Computed values

alpha-molybdenum monoboride / revTPSS / average volume per atom 10.2 Å3/atom; vs experimental value: volume 10.23 Å³/atom (diffraction)
Ti$_2$FeMnO$_6$ in R3, No. 146 / GGA-PBEsol (remark: not the ground state) / DOS near E$_F$ (about ±0.2 eV) 0.604 states/eV per atom / degree of spin polarisation around E$_F$ -62.52 % / maximum local spin moment 4.264 Bohr magnetons
RhAg3Sn4 in P2/m / PET-OMAD-S (machine-learned potential) / K$_0$ 79 GPa
TiSiC$_2$ in P3m1, No. 156 / GGA-PBEsol / harmonic mean of the directional hole effective masses 1.668 mₑ
IrCu6Al in R-3m / r²SCAN / average volume per atom 12.2 Å3/atom
2H-tungsten diselenide, +1% biaxial strain in the (0001) plane / rev-vdW-DF2 / E$_{strained}$ − E$_{unstrained}$ 2.855 meV/atom / mean in-plane stress σ$_∥$ (positive = tensile) 2.134 GPa
Ni$_2$Se$_3$O$_8$ in C2/c, No. 15 / r²SCAN / maximum local spin moment 1.690 Bohr magnetons
γ-Ge3N4 in Fd-3m / GGA-PBE / calculated E$_g$ 1.91 eV
pyrochlore yttrium zirconate, -2.4% biaxial strain in the (001) plane / r2SCAN+rVV10 / E$_{strained}$ − E$_{unstrained}$ 17.11 meV/atom / mean in-plane stress σ$_∥$ (positive = tensile) -9.122 GPa
Cu$_5$Pt in Cmmm, No. 65, +1% uniaxial strain along [001] / LDA / DOS near E$_F$ (about ±0.2 eV) 0.313 states/eV per atom
bismuth scandate (BiScO$_3$) in P4mm, No. 99 / SCAN / calculated lowest direct bandgap 2.595 eV
SnPbSi2O8 in Pmmm / PBE0@PBE / calculated lowest direct bandgap 2.463 eV
h-BN in P63/mmc, +5.4% shear strain between [1-100] and [11-20] / rev-vdW-DF2 / electron band mass 0.53 mₑ
CdCl2-type nickel chloride / MACE-MPA-0+D3(BJ) (machine-learned potential) (remark: without LO-TO splitting) / highest Γ-point phonon frequency 254 cm⁻¹
MoW$_3$Se$_8$ in P$\bar{6}$m2, No. 187 / r2SCAN+rVV10 / Voigt–Reuss–Hill shear modulus 37.11 GPa / VRH-averaged elastic modulus E 89.65 GPa / elastic constant C$_{11}$ 198.8 GPa / elastic constant C$_{12}$ 43.35 GPa / elastic constant C$_{13}$ 10.86 GPa
VTaN$_2$ in Pmm2, No. 25, -1% uniaxial strain along [100] / GGA-PBE (remark: doubtful) / DOS near E$_F$ (about ±0.2 eV) 0.100 states/eV per atom
Ru$_2$Sr$_3$S$_7$ in C2/m, No. 12, at 1 GPa / r²SCAN / DOS near E$_F$ (about ±0.4 eV) 0.510 states/eV per atom
Ga$_2$NiLi in Fm$\bar{3}$m, No. 225 / r²SCAN / average volume per atom 12.5 Å3/atom
SiPSe$_3$ in P2$_1$/c, No. 14 / PET-OMAD-S (machine-learned potential) / average volume per atom 23.5 Å3/atom
GaTlCs$_2$F$_6$ in Fm$\bar{3}$m, No. 225 / PET-OMAD-S (machine-learned potential) / Voigt–Reuss–Hill shear modulus 15.52 GPa / VRH-averaged elastic modulus E 41.43 GPa / elastic constant C$_{11}$ 76.34 GPa / elastic constant C$_{12}$ 24.41 GPa / elastic constant C$_{44}$ 10.86 GPa / ν$_H$ 0.335
nickel phosphorus trisulfide (NiPS$_3$) in C2/m, No. 12 / PBE+D3(BJ) / a 5.748 Å / b 9.960 Å / lattice parameter c 6.446 Å / ρ 3.499 g/cc / ⟨d$_{NN}$⟩ 2.112 Å / interaxial angle β in the conventional cell 107.1 degrees; vs experimental value: a = 5.816, b = 10.074, c = 6.621 Å (monoclinic layered, single crystal, 293 K, single-crystal XRD, on the paper's own axes)
spinel nickel cobalt sulfide, +1.5% biaxial strain in the (001) plane / GGA-PBE / DOS near E$_F$ (about ±0.4 eV) 0.559 states/eV per atom
GeSi$_3$O$_8$ in C2/m, No. 12, +2.25% biaxial strain in the (010) plane / LDA / electron band mass 0.46 mₑ
Hf$_4$SO$_7$ in P1, No. 1, +2% uniaxial strain along [010] / LDA / electron band mass 1.58 mₑ